Crystal	Symmetry	Case	Functional	Remark	Result	experiment
MgZn6O7	Cm	+0.5% biaxial strain in the (001) plane	RPBE	-	computed min. direct gap 1.243 eV	-
W4Ag	I4/mmm	-	GGA-PBE	without LO-TO splitting	highest phonon wavenumber at q = 0 (without LO–TO splitting) 211 cm⁻¹	-
Ru2PtAg	P3m1	-	WC	-	D(E) averaged from about 0.4 eV below to about 0.4 eV above E_F 0.708 states/eV per atom	-
InGa2Al3P6	P31m	-	GGA-PBE	-	polycrystalline shear wave velocity 3.692 km/s; Θ_D (elastic) 437.3 K	-
KBiO2	R-3m	-	r²SCAN	-	computed min. direct gap 2.088 eV	-
MgCdZnO3	P3m1	uniaxial strain ∥ [1-100]: -1.5%	CHGNet 0.3.0 (machine-learned potential)	-	softest optical mode frequency at q = 0 (negative if unstable) 46.06 cm⁻¹	-
MoSSe	P63mc	-	rev-vdW-DF2	without LO-TO splitting	highest phonon wavenumber at q = 0 (without LO–TO splitting) 428 cm⁻¹	MoSSe (P3m1): highest zone-centre phonon 442 cm⁻¹ (film, 1 layer, 10 K, Raman)
Mo3S4Se2	-	sheet	GGA-PBEsol	-	computed electronic band gap 1.7 eV	-
Cu5CoSn2	Pmm2	-	r²SCAN	-	DOS at E_F 0.480 states/eV per atom	-
CaSnHf2O6	P4/mmm	2 GPa	PET-OMat-S (machine-learned potential)	-	atomic volume 14 A^3/atom	-
GeHf3O8	C2	-	GGA-PBE	-	atomic volume 28 A^3/atom	-
Sr4Bi3	I-43d	-	PBE+D4	doubtful	D(E) averaged from about 0.4 eV below to about 0.4 eV above E_F 0.549 states/eV per atom	-
TiCoBi	F-43m	-	GGA-PBEsol	-	reciprocal of the direction-averaged inverse hole effective mass 0.672 mₑ; VRH shear modulus G 61.99 GPa; Hill-averaged Young's modulus 162.1 GPa; stiffness matrix element C11 251.7 GPa; stiffness matrix element C12 84.22 GPa	-
K3NaCrCl6	R-3m	8 GPa	HSE	doubtful: the run may have ended in a false, metastable or unconverged electronic or spin state	maximum local spin moment 3.799 μ_B	-
Hf2ZrTiO8	C222	biaxial ε_∥ = +1.5%, (001) plane	HSE	-	computed min. direct gap 4.665 eV	-
Hf2VC3	C2/m	+1% uniaxial strain along [010]	GGA-PBE	-	D(E) averaged from about 0.4 eV below to about 0.4 eV above E_F 0.380 states/eV per atom; energy relative to the unstrained structure 1.546 meV/atom; axial stress under uniaxial loading (tensile positive) 4.208 GPa	-
VMn2Sn	Ama2	-	r²SCAN	doubtful: it includes the strain energy of another functional's geometry	E_f 0.0 eV atom⁻¹	-
FeTe	Cmcm	-	TPSS	-	magnetic moment per atom 0.0 μB per atom	-
MoFeAl	I4mm	-	RPBE	-	E_f -0.2 eV atom⁻¹	-
CdZn3O4	Cm	-	TASK	-	reciprocal of the direction-averaged inverse hole effective mass 0.679 mₑ	-
Ga2Ir	P4/mmm	-	SevenNet-l3i5 (machine-learned potential)	-	VRH shear modulus G 26.56 GPa; Hill-averaged Young's modulus 74.93 GPa; stiffness matrix element C11 226.7 GPa; stiffness matrix element C12 65.11 GPa; stiffness matrix element C13 104.8 GPa; stiffness matrix element C33 271.2 GPa	-
LaTaO4	P2/c	-	GGA-PBE	-	mean bond length between the La site and its 6 nearest neighbours 2.473 Å	-
Sc2AlN3	P-3m1	uniaxial strain ∥ [1-100]: +3%	AM05	-	atomic volume 10 A^3/atom	-
NaAgCl2	P4/mmm	-	MACE-MPA-0+D3(BJ) (machine-learned potential)	-	stiffness matrix element C44 9.51 GPa; Poisson's ratio (Voigt–Reuss–Hill average) 0.346; longitudinal acoustic velocity (polycrystalline average) 3.658 km/s; polycrystalline shear wave velocity 1.777 km/s; Θ_D (elastic) 214.2 K	-